DFT results

A15 Nb<sub>3</sub>Si [Pm-3n], at 6 GPa by GGA-PBE → average volume per atom 16.2 Å³/atom [experiment: Nb3Si (Pm-3m) at ambient pressure: volume 18.79 Å³/atom (diffraction)]
NiO [R-3m], -1% uniaxial strain along [11-20] by GGA-PBEsol → average volume per atom 8.7 Å³/atom [experiment: unstrained NiO (Fm-3m): volume 9.12 Å³/atom (diffraction)]
Al<sub>3</sub>MoTi<sub>4</sub> [Cm], -1% biaxial strain in the (100) plane by GGA-PBEsol → average volume per atom 15.6 Å³/atom
AgCl<sub>6</sub>Cs<sub>2</sub>Sb double perovskite, -1.5% biaxial strain in the (001) plane by GGA-PBEsol → average volume per atom 29.0 Å³/atom [experiment: unstrained AgCl6Cs2Sb (Fm-3m): volume 30.32 Å³/atom (213 K, diffraction)]
CN<sub>3</sub>Ti<sub>4</sub> [C2/m], +0.8% uniaxial strain along [100] by DFT-LDA → average volume per atom 9.3 Å³/atom
La2MoSbSe2 [P-4m2] by GGA-PBE → average volume per atom 26.5 Å³/atom
S<sub>4</sub>WZr [C2] by GGA-PBE → average volume per atom 29.8 Å³/atom
Hg<sub>3</sub>MgTe<sub>5</sub>Zn [Cm] by SevenNet-l3i5 (machine-learned potential) → average volume per atom 34.9 Å³/atom